At the DFT (PBEsol) level, BiSb (R3m) shows a single-crystal elastic constant C44 of 24.47 GPa, a VRH Poisson's ratio of 0.268, a longitudinal wave speed cL in a polycrystal of 2.919 km/s, an aggregate shear-wave velocity VS of 1.643 km/s and a θD from elastic constants of 171.1 K.
At the PET-OMat-S (machine-learned potential) level, CoAg2PdIn2 (P3m1) shows a single-crystal elastic constant C44 of 20.12 GPa, a VRH Poisson's ratio of 0.405, a longitudinal wave speed cL in a polycrystal of 3.562 km/s, an aggregate shear-wave velocity VS of 1.427 km/s and a θD from elastic constants of 185.8 K.
At the PET-OMat-S (machine-learned potential) level, V5CrFe4 (P4/mmm) shows a single-crystal elastic constant C44 of 71.56 GPa, a VRH Poisson's ratio of 0.346, a longitudinal wave speed cL in a polycrystal of 6.358 km/s, an aggregate shear-wave velocity VS of 3.084 km/s and a θD from elastic constants of 451.1 K.
At the PET-OMat-S (machine-learned potential) level, Ta3Co7RuAl (P3m1) shows a single-crystal elastic constant C44 of 52.99 GPa, a VRH Poisson's ratio of 0.333, a longitudinal wave speed cL in a polycrystal of 5.288 km/s, an aggregate shear-wave velocity VS of 2.644 km/s and a θD from elastic constants of 377.9 K.
According to SevenNet-0 (machine-learned potential), YCr4C4 (I4/m) has a single-crystal elastic constant C44 of 75.75 GPa, a VRH Poisson's ratio of 0.330, a longitudinal wave speed cL in a polycrystal of 6.515 km/s, an aggregate shear-wave velocity VS of 3.283 km/s and a θD from elastic constants of 496.7 K.
At the SevenNet-0 (machine-learned potential) level, Hf2Co (I4/mcm) shows a single-crystal elastic constant C44 of 4.77 GPa and a VRH Poisson's ratio of 0.457.
At the DFT (PBEsol) level, In3Ga2Sb5 (I-4m2) shows a single-crystal elastic constant C44 of 30.32 GPa, a VRH Poisson's ratio of 0.281, a HV (empirical estimate) of 3.535 GPa, a longitudinal wave speed cL in a polycrystal of 3.692 km/s, an aggregate shear-wave velocity VS of 2.037 km/s and a θD from elastic constants of 212.5 K.
According to PET-OMat-S (machine-learned potential), Ta8Re (I4/mmm) has a single-crystal elastic constant C44 of 49.10 GPa, a VRH Poisson's ratio of 0.386, a longitudinal wave speed cL in a polycrystal of 3.988 km/s, an aggregate shear-wave velocity VS of 1.720 km/s and a θD from elastic constants of 221.6 K.
At the EAM (force field) level, Pt2Cu3 (I4/mmm) (remark: doubtful: it relaxed to a cell whose proportions differ from the given one's by over 8%) shows a single-crystal elastic constant C44 of 79.33 GPa, a VRH Poisson's ratio of 0.367, a longitudinal wave speed cL in a polycrystal of 3.880 km/s, an aggregate shear-wave velocity VS of 1.780 km/s and a θD from elastic constants of 257.6 K.
At the DFT (r2SCAN) level, Co4AgRu5 (P4/mmm) (remark: doubtful) shows a single-crystal elastic constant C44 of 136.1 GPa, a VRH Poisson's ratio of 0.270, a longitudinal wave speed cL in a polycrystal of 4.768 km/s, an aggregate shear-wave velocity VS of 2.675 km/s and a θD from elastic constants of 378.0 K.
At the PET-OMat-S (machine-learned potential) level, Fe3Ni5 (P4/mmm) shows a single-crystal elastic constant C44 of 121.2 GPa, a VRH Poisson's ratio of 0.285, a longitudinal wave speed cL in a polycrystal of 5.668 km/s, an aggregate shear-wave velocity VS of 3.110 km/s and a θD from elastic constants of 463.1 K.
According to MACE-MPA-0 (machine-learned potential), BaPbO2 (P4/mmm) (lattice fixed to that of BaCaO2) has a single-crystal elastic constant C44 of 35.16 GPa, a VRH Poisson's ratio of 0.337, a longitudinal wave speed cL in a polycrystal of 4.450 km/s, an aggregate shear-wave velocity VS of 2.209 km/s and a θD from elastic constants of 279.3 K.
According to PET-OMat-S (machine-learned potential), Mg3Hg5S7Se (P3m1) has a single-crystal elastic constant C44 of 15.45 GPa, a VRH Poisson's ratio of 0.347, a longitudinal wave speed cL in a polycrystal of 3.627 km/s, an aggregate shear-wave velocity VS of 1.755 km/s and a θD from elastic constants of 198.4 K.
According to PET-OMat-S (machine-learned potential), Cu9InSn2 (P4/mmm) has a single-crystal elastic constant C44 of 45.14 GPa, a VRH Poisson's ratio of 0.360, a longitudinal wave speed cL in a polycrystal of 4.042 km/s, an aggregate shear-wave velocity VS of 1.890 km/s and a θD from elastic constants of 260.2 K.
According to DFT (PBEsol), La2CoAuC (P4/mmm) has a single-crystal elastic constant C44 of 23.74 GPa, a VRH Poisson's ratio of 0.326, a longitudinal wave speed cL in a polycrystal of 4.219 km/s, an aggregate shear-wave velocity VS of 2.146 km/s and a θD from elastic constants of 262.7 K.
At the PET-OMat-S (machine-learned potential) level, V2Ir3Zn (P4/mmm) shows a single-crystal elastic constant C44 of 111.2 GPa, a largest normal-mode wavenumber at the simulation cell's Brillouin-zone center of 283.2 1/cm, a VRH Poisson's ratio of 0.307, a longitudinal wave speed cL in a polycrystal of 4.933 km/s, an aggregate shear-wave velocity VS of 2.602 km/s and a θD from elastic constants of 358.9 K.
At the MACE-MPA-0 (machine-learned potential) level, BaGe3O4 (P-62c) (lattice fixed to that of BaSn3O4) shows a single-crystal elastic constant C44 of 20.28 GPa and a VRH Poisson's ratio of 0.232.
According to PET-OMat-S (machine-learned potential), KInBiH (P3m1) has a single-crystal elastic constant C44 of 11.24 GPa, a VRH Poisson's ratio of 0.205, a longitudinal wave speed cL in a polycrystal of 2.841 km/s, an aggregate shear-wave velocity VS of 1.730 km/s and a θD from elastic constants of 181.8 K.
At the PET-OMat-S (machine-learned potential) level, Ba2SnBi5 (I4mm) shows a single-crystal elastic constant C44 of 12.30 GPa, a VRH Poisson's ratio of 0.423, a longitudinal wave speed cL in a polycrystal of 1.998 km/s, an aggregate shear-wave velocity VS of 0.728 km/s and a θD from elastic constants of 74.94 K.
At the PET-OMAD-S (machine-learned potential) level, CuCdHgGaSe4 (I-4) shows a single-crystal elastic constant C44 of 27.98 GPa, a VRH Poisson's ratio of 0.345, a longitudinal wave speed cL in a polycrystal of 3.633 km/s, an aggregate shear-wave velocity VS of 1.767 km/s and a θD from elastic constants of 202.8 K.
According to PET-OMat-S (machine-learned potential), CaAgBi (P-6m2) has a single-crystal elastic constant C44 of 15.76 GPa, a VRH Poisson's ratio of 0.297, a longitudinal wave speed cL in a polycrystal of 2.968 km/s, an aggregate shear-wave velocity VS of 1.594 km/s and a θD from elastic constants of 174.8 K. Experimentally, CaAgBi (P63mc) has a Debye temperature of 185 K (single crystal, calorimetric, low-temperature Cp/T fit with T^3 and T^5 terms).
At the PET-OMat-S+D3(BJ) (machine-learned potential) level, Sr3Mg2Ag2As4 (P-3m1) shows a single-crystal elastic constant C44 of 34.93 GPa, a VRH Poisson's ratio of 0.238, a longitudinal wave speed cL in a polycrystal of 4.393 km/s, an aggregate shear-wave velocity VS of 2.575 km/s and a θD from elastic constants of 292.9 K.
According to SevenNet-0 (machine-learned potential), Y4Ge2SeS (R3m) has a single-crystal elastic constant C44 of 36.01 GPa, a VRH Poisson's ratio of 0.349, a longitudinal wave speed cL in a polycrystal of 4.362 km/s, an aggregate shear-wave velocity VS of 2.100 km/s and a θD from elastic constants of 242.6 K.
According to PET-OMat-S (machine-learned potential), Ba4CaTe5 (R-3m) has a single-crystal elastic constant C44 of 23.14 GPa, a VRH Poisson's ratio of 0.260, a longitudinal wave speed cL in a polycrystal of 3.268 km/s, an aggregate shear-wave velocity VS of 1.861 km/s and a θD from elastic constants of 177.2 K.
At the DFT (r2SCAN) level, WFeIr2 (P4/mmm) (lattice fixed to that of NbFeIr2) (remark: doubtful) shows a single-crystal elastic constant C44 of 168.9 GPa, a VRH Poisson's ratio of 0.263, a longitudinal wave speed cL in a polycrystal of 5.080 km/s, an aggregate shear-wave velocity VS of 2.881 km/s and a θD from elastic constants of 391.0 K.
According to PET-OMat-S+D3(BJ) (machine-learned potential), wurtzite CdTe (P63mc) has a single-crystal elastic constant C44 of 10.32 GPa, a VRH Poisson's ratio of 0.363, a longitudinal wave speed cL in a polycrystal of 3.149 km/s, an aggregate shear-wave velocity VS of 1.459 km/s and a θD from elastic constants of 150.0 K. Experiment gives CdTe (F-43m) a Poisson's ratio of 0.4, a longitudinal speed of sound of 3.08 km/s and a Debye temperature of 160 K (calorimetric, limit T to 0 K). Experiment gives CdTe (zincblende, F-43m) a transverse speed of sound of 1.7 km/s (300 K).
At the PET-OMAD-S (machine-learned potential) level, LaVSe4 (I41/a) shows a single-crystal elastic constant C44 of 14.27 GPa, a VRH Poisson's ratio of 0.363, a longitudinal wave speed cL in a polycrystal of 3.497 km/s, an aggregate shear-wave velocity VS of 1.623 km/s and a θD from elastic constants of 183.0 K.
According to SevenNet-0+D3(BJ) (machine-learned potential), BeCdSiO4 (I-4) (lattice fixed to that of BeCdGeO4) has a single-crystal elastic constant C44 of 59.98 GPa, a VRH Poisson's ratio of 0.243, a longitudinal wave speed cL in a polycrystal of 6.016 km/s, an aggregate shear-wave velocity VS of 3.506 km/s and a θD from elastic constants of 503.3 K.
According to PET-OMat-S (machine-learned potential), SiC (P-4m2) (remark: doubtful: the cell is unstable against strain in DFT) has a single-crystal elastic constant C44 of 104.9 GPa, a VRH Poisson's ratio of 0.248, a HV (empirical estimate) of 15.38 GPa, a longitudinal wave speed cL in a polycrystal of 9.916 km/s, an aggregate shear-wave velocity VS of 5.741 km/s and a θD from elastic constants of 859.0 K. When SiC (phase not stated) is measured, the Knoop hardness is 2600 kgf/mm², or 25.5 GPa (500 g load), the longitudinal speed of sound is 11.94 km/s (typical polycrystalline ceramic, density 3.16 g/cm3), the transverse speed of sound is 7700 m/s (ceramic, hot-pressed) and the Debye temperature is 1150 K (300 K). When SiC (α, P63mc) is measured, the Poisson's ratio is 0.16 (ceramic, 1% voids, 3.177 g/cm3).
At the PET-OMat-S (machine-learned potential) level, Mg2RhAl (P63/mmc) shows a single-crystal elastic constant C44 of 46.10 GPa, a VRH Poisson's ratio of 0.302, a longitudinal wave speed cL in a polycrystal of 5.655 km/s, an aggregate shear-wave velocity VS of 3.014 km/s and a θD from elastic constants of 384.1 K.
At the PET-MAD-S 1.6 (machine-learned potential) level, Cd5MgSSe5 (P3m1) shows a single-crystal elastic constant C44 of 14.49 GPa, a VRH Poisson's ratio of 0.350, a longitudinal wave speed cL in a polycrystal of 3.778 km/s, an aggregate shear-wave velocity VS of 1.815 km/s and a θD from elastic constants of 200.6 K.
At the HSEsol level, rock-salt InP (Fm-3m) shows a single-crystal elastic constant C44 of 38.86 GPa, a VRH Poisson's ratio of 0.283, a longitudinal wave speed cL in a polycrystal of 5.096 km/s, an aggregate shear-wave velocity VS of 2.802 km/s and a θD from elastic constants of 342.3 K. Experimentally, InP (F-43m) has a Poisson's ratio of 0.36. Experimentally, InP (zincblende, F-43m) has a longitudinal speed of sound of 5.13 km/s (300 K), a transverse speed of sound of 3.103 km/s (300 K, one of two shear modes) and a Debye temperature of 321 K (0 K).